According to vdW-DF-cx, Ba₂ZrNbO₆ (space group P4/mmm, no. 123) has a calculated band gap of 0.00 eV.

Experimentally, Sr2SnO4 (Cmce) has an optical gap of 4.6 eV (roughly, at an unstated temperature, by optical absorption). At the B3LYP level, K2NiF4-type Sr₂SnO₄ (space group I4/mmm, no. 139) shows a calculated band gap of 4.90 eV.